Simulation summary

Task: estimate the DFT (r2SCAN) result for K2Nb3O6 [P63/mcm].
Answer: magnetic moment per atom 0.00 μB/atom

Task: estimate the DFT (r2SCAN) result for Mg2NaS4Y [#13].
Answer: ρ 3.01 g/cm3, E_hull (compound itself excluded from the hull) 36 meV per atom and cohesive energy (E_coh) 4.43 eV atom⁻¹

When CaMoO6Sr2 (P21/c) is measured, the volume is 13.79 Å³/atom (diffraction).
Task: estimate the DFT (r2SCAN) result for CaMoO6Sr2 [#14].
Answer: average volume per atom 13.8 A^3/atom

Experimentally, NZr (Fm-3m) has a volume of 11.99 Å³/atom (diffraction).
Task: estimate the DFT-PBEsol result for rocksalt NZr.
Answer: average volume per atom 11.8 A^3/atom

Q: What does DFT (r2SCAN) give for Ni2ScY2 [#148]?
A: The enthalpy of formation is -0.32 eV atom⁻¹.

Q: What does DFT (r2SCAN) give for AuHf2Pd5 [#123]?
A: The magnetic moment per atom is 0.00 μB/atom.

Q: What does r2SCAN+rVV10 give for BaBi4Li2O12 [#12]?
A: The K_0 is 77 GPa.

Q: What does DFT-PBEsol give for AcBi2Ni [#129]?
A: The magnetic moment per atom is 0.00 μB/atom.